{"formula": "Ge3CSi4O16", "sg": "C2", "xc": "MACE-MPA-0 (machine-learned potential)", "atomic volume [Å3/atom]": 14.2}
{"formula": "CoFeP", "sg": "P-62m", "xc": "PET-OMat-S (machine-learned potential)", "atomic volume [Å3/atom]": 10.9}
{"formula": "NRe2", "sg": "P6_3/mmc", "xc": "PBE", "atomic volume [Å3/atom]": 11.6}
{"formula": "cubic perovskite AlLaO3", "xc": "PBEsol", "atomic volume [Å3/atom]": 10.8, "experimental value": "volume 11.08 Å³/atom (diffraction)"}
{"formula": "rutile GeO2", "sg": "P42/mnm", "xc": "SevenNet-0+D3(BJ) (machine-learned potential)", "atomic volume [Å3/atom]": 9.6, "experimental value": "volume 9.23 Å³/atom (diffraction)"}
{"formula": "L10 PdZn", "sg": "P4/mmm", "xc": "PET-MAD-S 1.6 (machine-learned potential)", "atomic volume [Å3/atom]": 13.9, "experimental value": "volume 14.06 Å³/atom (diffraction)"}
{"formula": "MoO6S3W2", "sg": "Cmmm", "xc": "PBE", "atomic volume [Å3/atom]": 18.6}
{"formula": "IrRhPt2O8", "sg": "Immm", "xc": "MACE-MPA-0 (machine-learned potential)", "atomic volume [Å3/atom]": 11.2}
{"formula": "O6RuSr2Ti", "sg": "P4/mmm", "xc": "PBE", "atomic volume [Å3/atom]": 12.3}
{"formula": "rock-salt SnP", "sg": "Fm-3m", "xc": "SevenNet-0 (machine-learned potential)", "atomic volume [Å3/atom]": 21.8}
{"formula": "ordered Hf0.5Ti0.5Si2", "sg": "Amm2", "xc": "PET-MAD-S 1.6 (machine-learned potential)", "atomic volume [Å3/atom]": 15.1}
{"formula": "ZnHgTe2", "sg": "P-4m2", "xc": "Stillinger-Weber (force field)", "atomic volume [Å3/atom]": 30.9}